Calculated properties

Calculations on Lu2MnIn8 (space group P4/mmm) with GGA-PBE yield a mean atomic volume of 23.9 Å3/atom.
Calculations on Ba2SnTiO6 (space group Fm-3m) (-2% strain applied along the [001] axis) with MACE-MPA-0 (machine-learned potential) yield a mean atomic volume of 13.6 Å3/atom.
Calculations on MgInAlO4 (space group R3m) with HSE06+D4 yield a calculated min. direct gap of 4.263 eV.
With GGA-PBE, we obtain for Ge5Sn7 (space group P3m1) (remark: without LO-TO splitting) an ω_max(Γ) of 244 1/cm.
Calculations on MgH4ZnO4 (space group P2/m) (-1.2% biaxial strain in the (100) plane) with PBE+D3(BJ) (remark: without LO-TO splitting) yield an ω_max(Γ) of 3726 1/cm.
With r²SCAN, we obtain for In2AlP2As (space group I-4m2) a lowest optical phonon frequency at Γ (imaginary shown as negative) of 57.83 1/cm.
With MEAM (force field), we obtain for titanium nitride ((001) biaxial strain, ε∥ = +2%, ε⊥ = 0) a lowest optical phonon frequency at Γ (imaginary shown as negative) of 425.7 1/cm.
Calculations on GeScGaS4 (space group I-4m2) with GGA-PBE yield a density of states within about 0.2 eV of the Fermi energy of 0.184 states/eV per atom.
With GGA-PBE, we obtain for RuCo3Si4 (space group R3) (+1.5% isotropic strain within the (0001) plane) a density of states within about 0.2 eV of the Fermi energy of 0.602 states/eV per atom, a spin polarisation in the vicinity of the Fermi level of -51.89 %, a maximum site-projected spin moment of 0.288 Bohr magnetons, a strain energy Es of 5.843 meV per atom and a mean in-plane stress σ∥ (positive = tensile) of 5.216 GPa.
Calculations on ordered SnSe0.5S1.5 (space group R-3m) with SevenNet-l3i5 (machine-learned potential) yield a mean atomic volume of 25.4 Å3/atom.
Calculations on SrInSn (space group Pnma) with r2SCAN+D3(BJ) yield a density of states within about 0.4 eV of the Fermi energy of 0.348 states/eV per atom.
Calculations on copper gallium oxide (space group P63/mmc) (fixed CuInO2 cell) with rev-vdW-DF2 (remark: doubtful) yield a density of states within about 0.2 eV of the Fermi energy of 0.114 states/eV per atom.
Calculations on ordered GaTe0.5Se0.25S0.25 (space group P3m1) ((0001) biaxial strain, ε∥ = +2.4%, ε⊥ = 0) with PBE+D3(BJ) yield a mean distance to the closest neighbouring atom of 2.519 Å, a shortest S nearest-neighbour distance of 2.470 Å and a maximum first-shell bond length around sulfur of 2.470 Å.
Calculations on W2CrAlN2 (space group P4mm) with GGA-PBE yield a mean atomic volume of 11.5 Å3/atom.
With MACE-MPA-0 (machine-learned potential), we obtain for TaNbSe5 (space group I4mm) (at 2 GPa) a mean atomic volume of 38.2 Å3/atom.
Calculations on 4H-zinc selenide ((0001) biaxial strain, ε∥ = +3.6%, ε⊥ = 0) with SevenNet-0 (machine-learned potential) yield a strain energy Es of 23.73 meV per atom and a mean in-plane stress σ∥ (positive = tensile) of 4.103 GPa.
Calculations on Mn2Al2PbSi (space group P4mm) with MACE-MPA-0 (machine-learned potential) (remark: without LO-TO splitting) yield an ω_max(Γ) of 302 1/cm.
Calculations on Re2MoO9 (space group Cmmm) with CHGNet 0.3.0 (machine-learned potential) yield a shear modulus (VRH average) of 78.91 GPa, an E_VRH of 199.7 GPa, a Poisson's ratio (Voigt–Reuss–Hill average) of 0.266, a longitudinal sound speed in the polycrystalline material of 6.639 km s⁻¹, an aggregate shear-wave velocity VS of 3.750 km s⁻¹ and a Debye temperature from elastic wave velocities of 502.4 K.
Calculations on Au3Sn (space group Fm-3m) (fixed Au3Pb cell) with r²SCAN yield a density of states within about 0.2 eV of the Fermi energy of 0.195 states/eV per atom and a ⟨vF⟩ of 12.02 10⁵ m/s.
Calculations on Mn2PtNi (space group Pmmm) with vdW-DF-cx yield a mean atomic volume of 13.3 Å3/atom.
With DFT-LDA, we obtain for W2MoN3 (space group R32) (R32 atomic arrangement with 42% mixed pairs) a calculated band gap of 0.00 eV.
With PBE0@PBE, we obtain for cooperite (platinum(II) sulfide) ((001) biaxial strain, ε∥ = +1.5%, ε⊥ = 0) a calculated min. direct gap of 2.332 eV. In the lab, PtS (tetragonal, B17, P42/mmc) shows a band gap of 0.64 eV (polycrystal, thermal gap, p-type).
Calculations on ordered KCl0.5Br0.5 (space group R-3m) with GGA-PBEsol yield a mean atomic volume of 32.8 Å3/atom.
Calculations on Cd7Sn (space group P4/mmm) with GGA-PBEsol (remark: without LO-TO splitting) yield an ω_max(Γ) of 123 1/cm.
With r²SCAN, we obtain for BaPbTi2O6 (space group P4/mmm) (fixed BaPbSn2O6 cell) (remark: doubtful) an electron effective mass of 0.76 m0.
Calculations on rock-salt GeS (space group Fm-3m) with GGA-PBE yield a mean atomic volume of 20.1 Å3/atom. In the lab, GeS (Pnma) shows a volume of 20.48 Å³/atom (diffraction).
With GGA-PBE, we obtain for a free-standing 2D crystal of Sn3V2O8 (strained +3.6% along both in-plane axes) an ionisation energy of 5.66 eV.
With GGA-PBEsol, we obtain for Ru2RhPt (space group P3m1) a ΔEf of 0.03 eV atom⁻¹.
Calculations on Na3Tl3FeO4 (space group P63mc) with PBE+U yield a lattice parameter along the a axis of 8.961 Å and a unit-cell parameter c of 5.865 Å.
Calculations on Na6CdBr8 (space group Fm-3m) with GGA-PBEsol yield a lowest optical phonon frequency at Γ (imaginary shown as negative) of 50.32 1/cm, an average high-frequency dielectric constant of 3.059, a mean long-wavelength refractive index of 1.749 and an extraordinary minus ordinary refractive index of 0.000.
With GGA-PBE, we obtain for NbMnFe4 (space group P-6m2) (+3% biaxial strain in the (0001) plane) an ε⊥ (normal to the (0001) plane) of -1.571 %.
With GGA-PBEsol, we obtain for SnCSi2O8 (space group P3m1) a lattice parameter along the a axis of 5.279 Å, a unit-cell parameter c of 8.689 Å, a D_calc of 2.493 g/cm3, a mean distance to the closest neighbouring atom of 1.533 Å, a shortest O nearest-neighbour distance of 1.368 Å and a maximum first-shell bond length around oxygen of 1.614 Å.